Q: What does DFT (r2SCAN) give for Y4BSe3 (Cmmm, orthorhombic)?
A: The bulk modulus is 80 GPa.

Experiment gives C6H3N5 (P21/c) a volume of 11.39 Å³/atom (100 K, diffraction).
Q: What does r2SCAN+rVV10 give for C6H3N5 (P21/c)?
A: The volume per atom is 10.9 Å3/atom.